First-principles data

Formula	Symmetry	System	Theory	Volume [A^3/atom]	lab value
PbTi2SiO8	P3m1, No. 156	at 3 GPa	DFT (PBEsol)	23.5	-
GeSi2C2	R3m, No. 160	+1.6% biaxial strain parallel to (0001)	PET-MAD-S 1.6 (machine-learned potential)	12.8	-
InGa4N3As2	R3m	-	DFT-LDA	16.1	-
In3SbP2	I-4m2	-1.5% biaxial strain in the (110) plane	PET-OMat-S (machine-learned potential)	29.2	-
L12 Pd3Fe	-	-	DFT (PBEsol)	14.0	-
SnCSi2O8	P3m1	-	SevenNet-l3i5 (machine-learned potential)	17.8	-
Ga5P3As2	Cm, No. 8	-	DFT (PBEsol)	21.1	-
TaGe	P63/mmc	-	SCAN	21.3	-
LaAu3SiAl	P2/m, No. 10	ε_[100] = -4.5%, uniaxial	DFT (PBE)	19.8	-
Ta2NbN3	P-6, No. 174	-1.5% biaxial strain parallel to (10-10)	DFT (PBE)	11.3	-
Mg2ZrSnO6	Fm-3m, No. 225	-	MACE-MPA-0 (machine-learned potential)	13.5	-
rock-salt CsCl	Fm-3m	-	r²SCAN+D3(BJ)	41.9	volume 43.24 Å³/atom (diffraction)
In4Ga3Sb6As	R3m, No. 160	-	DFT (PBEsol)	31.1	-
CuGeSeTe	P4/mmm	-	DFT (r2SCAN)	21.2	-
TaAs	P-62m, No. 189	-	PW91	20.2	-
TaSi	P63/mmc	at 1.5 GPa	DFT-LDA	19.8	-
Sn4GeSe10	P-3m1, No. 164	ε_[1-100] = -1.2%, uniaxial	MACE-MPA-0+D3(BJ) (machine-learned potential)	24.8	-
wurtzite GaAs	P63mc	+1.2% uniaxial strain along [0001]	MACE-MPA-0 (machine-learned potential)	23.9	unstrained GaAs (F-43m): volume 22.59 Å³/atom (diffraction)
V2GeSn	P3m1	-	DFT (r2SCAN)	19.1	-
Zr2WHfSi4	Pm, No. 6	-	SCAN	16.3	-
Sr2ZrTiO6	P4/mmm, No. 123	-	DFT (PBEsol)	12.9	-
MoSi2-type Au2Al	-	at 8 GPa	EAM (force field)	16.2	-
Sr2TiNbO6	P4/mmm, No. 123	at 2 GPa	DFT (PBE)	12.7	-
BaSrTi2O6	Fm-3m, No. 225	-	optB88-vdW	12.6	-